Computed values

## Sn4CuAu3 (P-3m1), -2% biaxial strain in the (0001) plane
PET-OMat-S (machine-learned potential) results
volume: 22.3 Å³ per atom

## AlBr4Li, isolated sheet
PBE results
mean distance to the nearest neighbour: 2.538 Å
height between the outermost atoms: 2.970 Å
lattice constant a: 3.761 Å
lattice constant b: 6.635 Å
mean distance from the Br site to its 3 nearest neighbours: 2.628 Å

## In2NP (P-6m2)
rev-vdW-DF2 results
mean Fermi velocity: 2.238 10⁵ m/s

## ordered In0.5Ga0.5Se, isolated sheet, biaxial in-plane strain ε = -0.75%
HSE06+D3(BJ) results
computed band gap: 2.71 eV

## carobbiite (FK), uniaxial [111] strain of +0.5%
PBE+D3(BJ) results
energy relative to the unstrained cell: 0.052 meV/atom
uniaxial stress, positive in tension: 0.177 GPa

## Ag2NbO6V (R3)
PET-OMat-S (machine-learned potential) results
remark: without LO-TO splitting
highest zone-center phonon frequency: 822 cm⁻¹

## ordered In0.8Al0.2P (Imm2), 4 GPa
GLLB-SC results
computed smallest direct gap: 2.186 eV
expt.: In0.8Al0.2P (P63mc): band gap 1.8 eV (nanostructure, 300 K, broad cathodoluminescence peak assigned to the shell)

## Sb2Te3, sheet
BLYP results
lowest optical phonon at the zone centre (negative if imaginary): 37.31 cm⁻¹

## BiGeS4Sc, isolated sheet
LDA results
hole mass (harmonic mean over directions): 0.466 m_e

## CoNiSi (F-43m)
PBEsol results
elastic constant C44: 17.42 GPa
Poisson's ratio (Hill average): 0.457
longitudinal speed of sound in a polycrystal: 5.502 km/s

## HfRu3 (Pm-3m)
PET-OMat-S (machine-learned potential) results
volume: 15.3 Å³ per atom

## tungstenite (S2W) (P6_3/mmc), 1 GPa
GFN1-xTB (tight binding) results
volume: 16.8 Å³ per atom
expt.: S2W (P63/mmc) at ambient pressure: volume 17.68 Å³/atom (diffraction)

## Co5Ir (Amm2)
PBE results
net magnetic moment: 1.38 μB per atom

## Hf2Au3Al3 (Amm2)
PBE results
density of states within about 0.2 eV of the Fermi level: 0.460 states/eV per atom

## K3LiGe4 (Pnma)
PBEsol results
mean electron effective mass: 0.38 electron masses

## Cd3STe2 (Cm), under biaxial strain of +1.2% in the (001) plane
PBE results
volume: 32.7 Å³ per atom